Q: What does rev-vdW-DF2 give for defect chalcopyrite In<sub>2</sub>ZnTe<sub>4</sub>?
A: The E<sub>form</sub> is -0.45 eV/atom.

Q: What does r²SCAN give for hexagonal Li<sub>3</sub>P?
A: The cell volume per atom is 14.5 Å3/atom.
In the lab, it shows a volume of 14.63 Å³/atom (167 K, diffraction).

Q: What does HSE06 give for double perovskite CoFeLa<sub>2</sub>O<sub>6</sub> (#148)?
A: The E<sub>form</sub> is -2.62 eV/atom.

Task: estimate the HSE06 result for NiLaP (#109) (on the lattice of LaNiAs).
Answer: lowest ω<sub>opt</sub>(Γ) (< 0 if imaginary) 78.92 cm-1